First-principles data

aluminum vanadium oxide (Al2VO4) [P4_122] / r2SCAN / bulk modulus K 219 GPa
dysprosium nickel silicide (DyNi4Si) [Cmmm] / r2SCAN / bulk modulus K 172 GPa
niobium nitride (Nb3N2) [Pbcn] / r2SCAN+rVV10 / bulk modulus K 282 GPa
Na2FeAlO4 [P41] / r2SCAN+U / bulk modulus K 77 GPa
Ta6C5 [C2/m] / r2SCAN / bulk modulus K 286 GPa
intermetallic V2ReCo [Fm-3m] / r2SCAN / bulk modulus K 248 GPa
θ-TaN [P-6m2] / r2SCAN / bulk modulus K 361 GPa [experimental value: bulk modulus = 351 GPa (powder, in situ high-pressure X-ray diffraction)]
titanium tantalum oxide (Ti3TaO) [Pm-3m] / r2SCAN / bulk modulus K 180 GPa